Computed values

formula	space group	system	theory	remark	result	lab value
monoclinic Ga$_2$AlAs$_3$	Cc, #9	-	GFN1-xTB (tight binding)	-	G$_{VRH}$ 27.97 GPa; Hill-averaged Young's modulus 72.39 GPa; highest Γ-point phonon frequency of the simulation cell 327.3 1/cm; E − E(Imm2 ordering) -0.087 meV per atom	-
Pb2SeTe	P4mm	-0.5% uniaxial strain along [001]	LDA	-	strain energy per atom 0.209 meV per atom; uniaxial stress (tension positive) -0.454 GPa	-
orthorhombic CdIn$_2$Se$_2$Te$_2$	Aem2, #39	-	PBE	-	E − E(C2 ordering) 9.148 meV per atom	-
cubic perovskite BZO	-	starting from the Amm2 structure	r2SCAN	-	calculated smallest direct gap 3.971 eV	smallest direct gap 5.3 eV (cubic perovskite, Γ-Γ)
rhombohedral TaNb$_2$TiC$_3$	R3m, #160	-	PBE	-	E$_{form}$ -0.66 eV/atom	-
rhombohedral YSc$_2$In$_2$N$_5$	R3m, #160	[11-20] axis strained uniaxially by +0.75%	PBEsol	doubtful	m$_e$* 0.55 m0	-
tetragonal VCr$_3$F$_{12}$	I4/mmm, #139	-	PBE+U	-	E$_{form}$ -3.07 eV/atom	-
monoclinic TaNb$_5$N$_6$	C2/m, #12	in the unit cell of TaMo$_5$N$_6$	LDA	-	average nearest-neighbor distance 2.154 Å; ⟨d$_{NN}$⟩ (Nb site, 6-fold coordination) 2.162 Å	-
Nb6CN2	P-3m1	-2% biaxial strain in the (0001) plane	r2SCAN	-	ε$_{zz}$ (z normal to the (0001) plane) 1.795 %	-
rhombohedral Li$_2$TaNbO$_6$	R-3, #148	(0001)-plane biaxial strain: -4.5%, cell clamped out of plane	HSE06@PBE	-	calculated band gap 5.03 eV	-
cubic In$_4$P$_3$N	P-43m, #215	(001) biaxial strain, ε = +0.8%	PBE	-	strain energy per atom 0.794 meV per atom; average in-plane stress (tensile positive) 0.720 GPa	-
tetragonal stannic oxide	P4$_2$/nmc, #137	-	BLYP	-	average volume per atom 12.6 Å³ per atom	SnO2 (P42/mnm): volume 11.92 Å³/atom (diffraction)